DFT results

BaPdZn3 [Pm-3m] (at 6 GPa) was studied in DFT-r2SCAN, where its lattice constant a equals 4.759 Å, its density equals 6.779 g/cm³, its mean distance to the nearest neighbour equals 2.576 Å, its shortest distance from Zn to its first shell of neighbours equals 2.379 Å, its longest distance from Zn to its first shell of neighbours equals 2.379 Å and its change in volume equals -7.909 %.

AgCs₃H₄ [Imm2] was studied in DFT-r2SCAN, where its lattice constant a equals 6.488 Å, its lattice constant b equals 9.127 Å, its lattice constant c equals 6.869 Å, its density equals 4.169 g/cm³ and its mean distance to the nearest neighbour equals 2.239 Å.

GeO₃Sn [R3̄] (+1% uniaxial deformation along [112̄0]) was studied in r2SCAN+rVV10, where its lattice constant a equals 4.933 Å, its lattice constant c equals 20.66 Å, its density equals 5.441 g/cm³, its mean distance to the nearest neighbour equals 1.938 Å, its shortest distance from O to its first shell of neighbours equals 1.887 Å and its longest distance from O to its first shell of neighbours equals 1.899 Å.

Within DFT-PBEsol, Fe3Co2Ni [C2/m] (at 9 GPa) is found to have a lattice constant a of 12.12 Å, a lattice constant b of 2.428 Å, a lattice constant c of 4.215 Å, a density of 9.278 g/cm³, a mean distance to the nearest neighbour of 2.413 Å and a mean distance from the Co site to its 12 nearest neighbours of 2.438 Å.

PdNiGe2 [P21/m] (-2.4% uniaxial strain along [001]) was studied in DFT-r2SCAN, where its lattice constant a equals 5.577 Å, its lattice constant b equals 3.556 Å, its lattice constant c equals 5.905 Å, its density equals 8.802 g/cm³, its mean distance to the nearest neighbour equals 2.388 Å and its shortest distance from Pd to its first shell of neighbours equals 2.497 Å.

C₂H₅N₁₁O₂ [P1̄] (under an applied pressure of 1.5 GPa) was studied in HSE06+D3, where its lattice constant a equals 6.965 Å, its lattice constant b equals 7.101 Å, its lattice constant c equals 8.567 Å, its density equals 1.847 g/cm³, its mean distance to the nearest neighbour equals 1.189 Å and its shortest distance from N to its first shell of neighbours equals 1.029 Å. In the lab, C2H5N11O2 (P-1) shows a = 7.108, b = 7.304, c = 8.78 Å (single crystal, 153 K, single-crystal X-ray diffraction, on the paper's own axes).

Within DFT-r2SCAN, Pd₁₀S₇Se [P1] (+1% uniaxial deformation along [010]) is found to have a lattice constant a of 4.437 Å, a lattice constant b of 6.558 Å, a lattice constant c of 10.83 Å, a density of 7.376 g/cm³, a mean distance to the nearest neighbour of 2.350 Å and a shortest distance from Pd to its first shell of neighbours of 2.321 Å.

CdGa₃ [Cmmm] (+1% uniaxial deformation along [010]) was studied in DFT-r2SCAN, where its lattice constant a equals 6.248 Å, its lattice constant b equals 8.391 Å, its lattice constant c equals 2.915 Å, its density equals 6.988 g/cm³, its mean distance to the nearest neighbour equals 2.915 Å and its shortest distance from Ga to its first shell of neighbours equals 2.915 Å.

Rb₂Sb₂Sn [Ibam] was studied in DFT-HSE06, where its lattice constant a equals 7.831 Å, its lattice constant b equals 14.95 Å, its lattice constant c equals 7.522 Å, its density equals 4.021 g/cm³ and its mean distance to the nearest neighbour equals 3.216 Å.

Within DFT-r2SCAN, Sn4SiCGe4 [P1] (at 3 GPa) is found to have a lattice constant a of 5.713 Å, a lattice constant b of 6.899 Å, a lattice constant c of 6.975 Å, a density of 5.814 g/cm³, a mean distance to the nearest neighbour of 2.278 Å and a shortest distance from C to its first shell of neighbours of 1.881 Å.

Within DFT-PBEsol, Ni₇Pd₂ [P6̄2m] is found to have a lattice constant a of 6.923 Å, a lattice constant c of 2.522 Å, a density of 9.896 g/cm³ and a mean distance to the nearest neighbour of 2.407 Å.

Within HSE06+D3, C₄H₁₀N₂O₄ [P2₁2₁2₁] (ε_biax = -1% in the (001) plane) is found to have a lattice constant a of 5.543 Å, a lattice constant b of 9.431 Å, a lattice constant c of 11.81 Å, a density of 1.615 g/cm³, a mean distance to the nearest neighbour of 1.092 Å and a shortest distance from H to its first shell of neighbours of 0.976 Å. In the lab, C4H10N2O4 (P212121) shows a = 5.593, b = 9.827, c = 11.808 Å (diffraction, on the paper's own axes).

Within DFT-r2SCAN, Nb6AlGaC2 [Amm2] is found to have a lattice constant a of 8.468 Å, a lattice constant b of 3.264 Å, a lattice constant c of 10.81 Å, a density of 7.539 g/cm³, a mean distance to the nearest neighbour of 2.289 Å and a shortest distance from Nb to its first shell of neighbours of 2.178 Å.

Within r2SCAN+D3(BJ), C₄H₁₀F₄GeS₂ [P2₁/c] (under an applied pressure of 1.5 GPa) is found to have a lattice constant a of 6.790 Å, a lattice constant c of 11.51 Å, a density of 2.324 g/cm³, a mean distance to the nearest neighbour of 1.319 Å, a shortest distance from C to its first shell of neighbours of 1.082 Å and a longest distance from C to its first shell of neighbours of 1.090 Å. Measurements on C4H10F4GeS2 (P21/c) find a = 7.115, b = 11.182 Å (single crystal, 120 K, single-crystal X-ray diffraction, on the paper's own axes).

TaNbO4 [Pmn21] (at 5 GPa) was studied in DFT-r2SCAN, where its lattice constant a equals 2.881 Å, its lattice constant b equals 9.853 Å, its lattice constant c equals 4.902 Å, its density equals 8.062 g/cm³, its mean distance to the nearest neighbour equals 1.984 Å and its shortest distance from Ta to its first shell of neighbours equals 1.947 Å.

Within HSE06+D3, C₂H₆Se₆ [P2₁/c] (-1.5% uniaxial deformation along [010]) is found to have a lattice constant a of 9.433 Å, a lattice constant b of 4.270 Å, a lattice constant c of 15.41 Å, a density of 2.916 g/cm³, a mean distance to the nearest neighbour of 1.517 Å and a shortest distance from C to its first shell of neighbours of 1.463 Å.

Ge₂HfRu₄Si₂Zr₂ [Immm] was studied in DFT-r2SCAN, where its lattice constant a equals 3.850 Å, its lattice constant b equals 6.871 Å, its lattice constant c equals 13.25 Å, its density equals 9.158 g/cm³ and its mean distance to the nearest neighbour equals 2.535 Å.

Within DFT-r2SCAN, Ni₃Sn [P6₃/mmc] (+2% uniaxial deformation along [0001]) is found to have a lattice constant a of 5.222 Å, a lattice constant c of 4.295 Å, a density of 9.652 g/cm³, a mean distance to the nearest neighbour of 2.533 Å, a shortest distance from Ni to its first shell of neighbours of 2.506 Å and a longest distance from Ni to its first shell of neighbours of 2.716 Å. Measurements on unstrained Ni3Sn (LT, Mg3Cd type, P63/mmc) find a = 5.293, c = 4.249 Å (powder, X-ray diffraction).

AuS₃Ta [Cmcm] was studied in DFT-r2SCAN, where its lattice constant a equals 3.393 Å, its lattice constant b equals 14.36 Å, its lattice constant c equals 7.634 Å, its density equals 8.466 g/cm³, its mean distance to the nearest neighbour equals 2.456 Å and its shortest distance from S to its first shell of neighbours equals 2.365 Å.

Ga₅Mn₂Ti [I4/mmm] was studied in DFT-r2SCAN, where its lattice constant a equals 3.876 Å, its lattice constant c equals 15.53 Å, its density equals 7.207 g/cm³ and its mean distance to the nearest neighbour equals 2.620 Å.

Within DFT-r2SCAN, Al₂SeTeZr₂ [P4mm] (ε_biax = -1% in the (110) plane) is found to have a lattice constant a of 4.596 Å, a lattice constant c of 6.292 Å, a density of 5.538 g/cm³, a mean distance to the nearest neighbour of 2.673 Å, a shortest distance from Se to its first shell of neighbours of 2.528 Å and a longest distance from Se to its first shell of neighbours of 3.311 Å.

Mo₈V [I4/mmm] was studied in DFT-r2SCAN, where its lattice constant a equals 9.393 Å, its lattice constant c equals 3.134 Å, its density equals 9.833 g/cm³, its mean distance to the nearest neighbour equals 2.701 Å, its shortest distance from V to its first shell of neighbours equals 2.698 Å and its longest distance from V to its first shell of neighbours equals 2.698 Å.

alpha-AuTi (+1.6% uniaxial deformation along [001]) was studied in DFT-r2SCAN, where its lattice constant a equals 3.306 Å, its lattice constant c equals 6.188 Å, its density equals 12.02 g/cm³, its mean distance to the nearest neighbour equals 2.721 Å, its shortest distance from Au to its first shell of neighbours equals 2.721 Å and its longest distance from Au to its first shell of neighbours equals 3.306 Å. Experiment gives unstrained AuTi (TiCu type (B11), P4/nmm) a = 3.33 Å (room-temperature phase).

Within DFT-PBEsol, CaEuFe₄Si₄ [Cmmm] (ε_biax = -3% in the (010) plane) is found to have a lattice constant a of 5.363 Å, a lattice constant b of 10.19 Å, a lattice constant c of 5.360 Å, a density of 5.985 g/cm³, a mean distance to the nearest neighbour of 2.404 Å and a shortest distance from Fe to its first shell of neighbours of 2.260 Å.